Calculated properties

W2SiO6 (No. 14) by DFT-r2SCAN => atomic volume 11.6 Å³/atom
BTe2O4F3 (No. 7) by HSE06+D3 => atomic volume 14.3 Å³/atom
CuTi2Te4 (Fd-3m) by DFT-r2SCAN => atomic volume 26.2 Å³/atom
Sn5MgN4 (No. 166) by r2SCAN+rVV10 => atomic volume 17.5 Å³/atom
MoZnN2 (No. 186) by DFT-r2SCAN => atomic volume 10.4 Å³/atom
AgLuBaTe3 (No. 11) by r2SCAN+rVV10 => atomic volume 32.3 Å³/atom
Rb3SmSb2 (Cmce) by r2SCAN+rVV10 => atomic volume 45.1 Å³/atom
Bi9Lu5Ba12O42 (No. 12) by DFT (LDA) => atomic volume 15.1 Å³/atom
Ru2WSc (No. 225) by DFT-PBEsol => atomic volume 15.1 Å³/atom
WHgI6 (No. 2) by r2SCAN+rVV10 => atomic volume 39.2 Å³/atom
Zn2Ba2SiN4 (No. 15) by DFT-r2SCAN => atomic volume 15.2 Å³/atom
In3Ge2 (No. 166) by DFT-r2SCAN => atomic volume 27.2 Å³/atom
t-HfO2 by DFT-r2SCAN => atomic volume 11.1 Å³/atom; vs experiment: HfO2 (P21/c): volume = 11.53 Å³/atom (diffraction)
SnSc2O5 (No. 60) by r2SCAN+rVV10 => atomic volume 12.2 Å³/atom
CrHoO4 (No. 141) by r2SCAN+U => atomic volume 12.9 Å³/atom; vs experiment: volume = 13.21 Å³/atom (diffraction)
WPtSe4 (No. 12) by r2SCAN+rVV10 => atomic volume 21.3 Å³/atom